{"compound": "rhombohedral ordered Mg₀.₈Zn₀.₂Se", "space_group": "R3̄m, #166", "method": "MACE-MPA-0 (machine-learned potential)", "remark": "without LO-TO splitting", "highest Γ-point phonon frequency [cm^-1]": 321}
{"compound": "orthorhombic MgZrNi₂", "space_group": "Amm2, #38", "method": "PBEsol", "remark": "without LO-TO splitting", "highest Γ-point phonon frequency [cm^-1]": 293}
{"compound": "triclinic ordered YClI₁.₅Br₀.₅", "space_group": "P1, #1", "method": "LDA", "remark": "without LO-TO splitting", "highest Γ-point phonon frequency [cm^-1]": 265}
{"compound": "In2S3", "space_group": "R-3c", "experiment": "In2S3 (beta, I41/amd): highest zone-centre phonon = 368 cm⁻¹ (300 K, Raman)", "method": "MACE-MPA-0 (machine-learned potential)", "remark": "without LO-TO splitting", "highest Γ-point phonon frequency [cm^-1]": 311}
{"compound": "NiCu3In2", "space_group": "P-3m1", "method": "HSE06", "remark": "without LO-TO splitting", "highest Γ-point phonon frequency [cm^-1]": 188}
{"compound": "monoclinic SrCoS₂O₈", "space_group": "C2/m, #12", "method": "PET-OMat-S (machine-learned potential)", "remark": "without LO-TO splitting", "highest Γ-point phonon frequency [cm^-1]": 1158}
{"compound": "orthorhombic Hg₂MgSeTe₂", "space_group": "Imm2, #44", "system": "at 3 GPa", "method": "r2SCAN", "remark": "without LO-TO splitting", "highest Γ-point phonon frequency [cm^-1]": 304}
{"compound": "2H-NbS2", "space_group": "P63/mmc", "system": "+1% uniaxial strain along [11-20]", "experiment": "unstrained NbS2 (3-layer polytype, R3m): highest zone-centre phonon = 450 cm⁻¹ (Raman spectroscopy)", "method": "rVV10", "remark": "without LO-TO splitting", "highest Γ-point phonon frequency [cm^-1]": 382}